Computed values

HgBe3STe3 (Amm2); DFT (r2SCAN); energy of formation -0.5 eV per atom
Ac1 H1 Na1 Sb1 (P-6m2), +2% uniaxial strain along [0001]; hybrid DFT (HSE06); volume 24 Å³ per atom
Cs1 H2 K1 (R3m), on the lattice of RbKH2; DFT (r2SCAN) (remark: without LO-TO splitting); top optical phonon 818 cm⁻¹
Br8 Ca1 Ra2 Sr1 (C2/m), +3% uniaxial strain along [010], other dimensions held; HISS; computed band gap 5.5 eV
Ta3Cr (P4/mmm), +1% biaxial strain in the (100) plane; DFT (r2SCAN); computed band gap 0.0 eV
C1 Cu1 Nb2 S2 (P3m1), -0.5% biaxial strain in the (11-20) plane; PET-OMat-S (machine-learned potential); volume 15 Å³ per atom
chalcopyrite AgInTe₂, at 1.5 GPa; hybrid DFT (HSE06); computed band gap 1.1 eV [expt.: AgInTe2 (I-42d) at ambient pressure: band gap = 0.95 eV (photoconductivity)]
Ag1 Ca2 Cd1 (Fm-3m); DFT (PBEsol) (remark: without LO-TO splitting); top optical phonon 190 cm⁻¹
Ba3GeS2O3 (R3m); DFT (PBEsol); mean electronic relative permittivity 4.367; long-wavelength refractive index (mean over directions) 2.090; birefringence (extraordinary less ordinary index) 0.169
Ir1 P1 S1 (P2₁3), +1.2% uniaxial strain along [001]; SevenNet-0 (machine-learned potential); volume 15 Å³ per atom
Bi2 O5 Si1 (Cmc2₁), -0.5% biaxial strain in the (100) plane; DFT (r2SCAN); longest distance from Si to its first shell of neighbours 1.663 Å; strain normal to the (100) plane 0.343 %
Ca1 Hf1 Sb2 (Cm); PET-MAD-S 1.6 (machine-learned potential); volume 28 Å³ per atom
Bi2 K1 Rb1 Zn2 (P-3m1), on the lattice of RbKZn2Sb2; DFT (PBEsol); mean distance to the nearest neighbour 2.974 Å; mean distance from the Bi site to its 3 nearest neighbours 2.606 Å
hexagonal delafossite YCuO₂, +1% biaxial strain in the (0001) plane; GW (G0W0@r2SCAN); computed smallest direct gap 3.734 eV
Mo3 W5 (P4/mmm); DFT (r2SCAN); resistivity at 300 K 6 μΩ cm
In8SnPb (C2/m), -1.6% biaxial strain in the (010) plane; HSE12s; computed band gap 0.0 eV
LaNi2Ag3 (P6/mmm); DFT (PBEsol); lowest optical phonon at the zone centre (negative if imaginary) 56.94 cm⁻¹
Al3 Cu1 P2 Te2 (P-4m2); hybrid DFT (HSE06); computed band gap 1.4 eV
Ag2 F6 Rb1 Rh1 (R-3), -0.8% biaxial strain in the (11-20) plane; DFT (r2SCAN); lowest optical phonon at the zone centre (negative if imaginary) 61.16 cm⁻¹; mean electronic relative permittivity 2.840; long-wavelength refractive index (mean over directions) 1.685
Hg3 Te4 Zn1 (Amm2), at 4 GPa; DFT (r2SCAN); longest distance from Hg to its first shell of neighbours 2.772 Å; change in volume -7.714 %
In1 Mg2 Zr1 (P4/mmm); DFT (r2SCAN); density 4.935 g/cm³; mean distance to the nearest neighbour 3.078 Å; lattice constant a 4.353 Å; lattice constant c 4.521 Å; mean distance from the Zr site to its 12 nearest neighbours 3.118 Å
Ga1 Pd7 (Fm-3m); MACE-MPA-0 (machine-learned potential); longitudinal speed of sound in a polycrystal 4.348 km/s; transverse speed of sound in a polycrystal 2.042 km/s; elastic Debye temperature 275.0 K
As1 P3 Se2 Te4 (Cm); rVV10 (remark: doubtful: the gap is so narrow that the bands may be crossed or inverted); computed smallest direct gap 0.377 eV
Cu; DFT (r2SCAN); lattice constant a 3.576 Å; density 9.231 g/cm³; mean distance to the nearest neighbour 2.529 Å; shortest distance from Cu to another atom 2.529 Å [expt.: a = 3.61 Å (cubic), density = 8960 kg/m³ (at STP)]
SnGeSSe (Pmmn), at 0.5 GPa; DFT (PBEsol); longest distance from Se to its first shell of neighbours 2.892 Å; change in volume -0.852 %
Al3 Mo2 Pt1 W2 (Cmm2); hybrid DFT (HSE06); computed band gap 0.0 eV
S1 Se3 Te1 Zn5 (Imm2); PET-OMat-S (machine-learned potential); bulk modulus 55 GPa
Ni1 Ru3 Si2 (P-4m2); PET-OMat-S (machine-learned potential); bulk modulus 203 GPa
δ′-Ti₂N; PET-OMat-S (machine-learned potential) (remark: without LO-TO splitting); top optical phonon 615 cm⁻¹
In3 Mg1 Sr1 (I-4m2); rSCAN; density of states within about 0.2 eV of the Fermi level 0.246 states/eV per atom
Al1 As2 In3 P1 Sb1 (Cm); HISS; computed band gap 0.9 eV
Sb1 Sc1 Se3 (P2₁/m); DFT (PBEsol) (remark: doubtful); static permittivity 40